Computed values

rhombohedral C1 N4 Zr5 [R-3m] by DFT-r2SCAN → unscreened plasma frequency 7.1 eV, root mean square electron velocity on the Fermi surface 0.90 ×10⁶ m/s, total density of states at E_F (spin up + spin down) 0.30 per eV per atom, λ_e-ph 0.72, λ_tr 0.90, phonon energy at which the cumulative transport electron-phonon coupling reaches half its total 26 meV
orthorhombic strontium rhodium boride (Sr3Rh8B6) [Fmmm] by DFT-r2SCAN → a-axis plasma energy 3.4 eV, ω_p (E ∥ b) 3.3 eV, ω_p (E ∥ c) 3.2 eV
orthorhombic YCu4Al intermetallic [Cmmm] by DFT-r2SCAN → unscreened plasma frequency 6.1 eV, root mean square electron velocity on the Fermi surface 0.68 ×10⁶ m/s, total density of states at E_F (spin up + spin down) 0.46 per eV per atom, λ_e-ph 0.33, λ_tr 0.34, phonon energy at which the cumulative transport electron-phonon coupling reaches half its total 15 meV
tetragonal ZrRh4Zn2Al intermetallic [P4/mmm] by DFT-r2SCAN → a-axis plasma energy 3.9 eV, ω_p (E ∥ c) 4.2 eV
trigonal silver titanium sulfide (AgTi3S6) [P-31c] by DFT-r2SCAN → unscreened plasma frequency 2.2 eV, root mean square electron velocity on the Fermi surface 0.31 ×10⁶ m/s, ħω_ln 19 meV, coupling-weighted RMS phonon energy 25 meV, product λ⟨ω²⟩ of electron-phonon coupling strength and mean-square phonon energy 190 meV², λ-weighted median phonon energy 21 meV
tetragonal hafnium vanadium silicide (HfVSi) [P4/nmm] by DFT-r2SCAN → unscreened plasma frequency 3.9 eV, root mean square electron velocity on the Fermi surface 0.49 ×10⁶ m/s, ħω_ln 24 meV, coupling-weighted RMS phonon energy 30 meV, product λ⟨ω²⟩ of electron-phonon coupling strength and mean-square phonon energy 180 meV², λ-weighted median phonon energy 28 meV
tetragonal SmPd2Ga2 intermetallic [I4/mmm] by DFT-r2SCAN → a-axis plasma energy 5.4 eV, ω_p (E ∥ c) 5.6 eV
orthorhombic samarium nickel silicide (SmNiSi2) [Cmcm] by DFT-r2SCAN → unscreened plasma frequency 4.7 eV, root mean square electron velocity on the Fermi surface 0.61 ×10⁶ m/s, total density of states at E_F (spin up + spin down) 0.38 per eV per atom, λ_e-ph 0.39, λ_tr 0.39, phonon energy at which the cumulative transport electron-phonon coupling reaches half its total 20 meV
δ′-NbN [P63/mmc] by DFT-r2SCAN → unscreened plasma frequency 3.1 eV, root mean square electron velocity on the Fermi surface 0.48 ×10⁶ m/s, total density of states at E_F (spin up + spin down) 0.17 per eV per atom, λ_e-ph 0.18, λ_tr 0.18, phonon energy at which the cumulative transport electron-phonon coupling reaches half its total 32 meV [lab value: NbN (Fm-3m): plasma energy = 8.89 eV (film, Drude-Lorentz fit to a published dielectric function), electron–phonon coupling constant = 0.906 (by McMillan's formula)]
tetragonal B2 C1 Ni2 Th1 [I4/mmm] by PBEsol+SOC → a-axis plasma energy 5.4 eV, ω_p (E ∥ c) 4.4 eV
orthorhombic Sb2 Te1 [Cmcm] by PBEsol+SOC → unscreened plasma frequency 7.4 eV, root mean square electron velocity on the Fermi surface 1.05 ×10⁶ m/s, total density of states at E_F (spin up + spin down) 0.56 per eV per atom, λ_e-ph 0.87, λ_tr 0.99, phonon energy at which the cumulative transport electron-phonon coupling reaches half its total 10 meV
tetragonal CaScPt2 intermetallic [P4/mmm] by DFT-r2SCAN → unscreened plasma frequency 6.3 eV, root mean square electron velocity on the Fermi surface 0.81 ×10⁶ m/s, ħω_ln 10 meV, coupling-weighted RMS phonon energy 15 meV, product λ⟨ω²⟩ of electron-phonon coupling strength and mean-square phonon energy 55 meV², λ-weighted median phonon energy 8.5 meV
hexagonal CaBi intermetallic [P63/mmc] by PBEsol+SOC → unscreened plasma frequency 4.3 eV, root mean square electron velocity on the Fermi surface 0.96 ×10⁶ m/s, ħω_ln 11 meV, coupling-weighted RMS phonon energy 13 meV, product λ⟨ω²⟩ of electron-phonon coupling strength and mean-square phonon energy 42 meV², λ-weighted median phonon energy 9.7 meV
orthorhombic lanthanum platinum germanide (LaPtGe2) [Cmcm] by DFT-r2SCAN → unscreened plasma frequency 4.4 eV, root mean square electron velocity on the Fermi surface 0.67 ×10⁶ m/s, ħω_ln 11 meV, coupling-weighted RMS phonon energy 14 meV, product λ⟨ω²⟩ of electron-phonon coupling strength and mean-square phonon energy 97 meV², λ-weighted median phonon energy 11 meV
hexagonal TiNiIr intermetallic [P63/mmc] by DFT-r2SCAN → a-axis plasma energy 4.0 eV, ω_p (E ∥ c) 4.6 eV
cubic Y4PdAl intermetallic [F-43m] by DFT-r2SCAN → unscreened plasma frequency 1.6 eV, root mean square electron velocity on the Fermi surface 0.17 ×10⁶ m/s, total density of states at E_F (spin up + spin down) 0.87 per eV per atom, λ_e-ph 0.52, λ_tr 0.51, phonon energy at which the cumulative transport electron-phonon coupling reaches half its total 11 meV
hexagonal hafnium aluminum tin carbide (Hf4AlSnC2) [P-6m2] by DFT-r2SCAN → a-axis plasma energy 4.7 eV, ω_p (E ∥ c) 3.2 eV
tetragonal cesium ruthenium arsenide (CsRu2As2) [I4/mmm] by DFT-r2SCAN → unscreened plasma frequency 3.0 eV, root mean square electron velocity on the Fermi surface 0.40 ×10⁶ m/s, total density of states at E_F (spin up + spin down) 0.54 per eV per atom, λ_e-ph 0.32, λ_tr 0.27, phonon energy at which the cumulative transport electron-phonon coupling reaches half its total 15 meV
Sr3Pd4Ge4 [Immm] by DFT-r2SCAN → unscreened plasma frequency 3.9 eV, root mean square electron velocity on the Fermi surface 0.54 ×10⁶ m/s, ħω_ln 9.6 meV, coupling-weighted RMS phonon energy 13 meV, product λ⟨ω²⟩ of electron-phonon coupling strength and mean-square phonon energy 79 meV², λ-weighted median phonon energy 9.8 meV
orthorhombic dysprosium nickel germanide (DyNiGe) [Pnma] by DFT-r2SCAN → a-axis plasma energy 3.2 eV, ω_p (E ∥ b) 4.2 eV, ω_p (E ∥ c) 3.3 eV
orthorhombic Ge1 N1 Sc3 [Cmcm] by DFT-r2SCAN → unscreened plasma frequency 3.4 eV, root mean square electron velocity on the Fermi surface 0.38 ×10⁶ m/s, total density of states at E_F (spin up + spin down) 0.52 per eV per atom, λ_e-ph 0.31, λ_tr 0.49, phonon energy at which the cumulative transport electron-phonon coupling reaches half its total 18 meV
cubic copper germanide (Cu7Ge) [Fm-3m] by DFT-r2SCAN → unscreened plasma frequency 6.3 eV, root mean square electron velocity on the Fermi surface 0.88 ×10⁶ m/s, ħω_ln 16 meV, coupling-weighted RMS phonon energy 18 meV, product λ⟨ω²⟩ of electron-phonon coupling strength and mean-square phonon energy 67 meV², λ-weighted median phonon energy 16 meV
tetragonal B2 C1 Dy1 Ni2 [I4/mmm] by DFT-r2SCAN → unscreened plasma frequency 4.8 eV, root mean square electron velocity on the Fermi surface 0.40 ×10⁶ m/s, total density of states at E_F (spin up + spin down) 0.60 per eV per atom, λ_e-ph 0.71, λ_tr 0.81, phonon energy at which the cumulative transport electron-phonon coupling reaches half its total 20 meV
Ta4NiP [P4/mcc] by DFT-r2SCAN → unscreened plasma frequency 3.2 eV, root mean square electron velocity on the Fermi surface 0.31 ×10⁶ m/s, ħω_ln 17 meV, coupling-weighted RMS phonon energy 21 meV, product λ⟨ω²⟩ of electron-phonon coupling strength and mean-square phonon energy 220 meV², λ-weighted median phonon energy 15 meV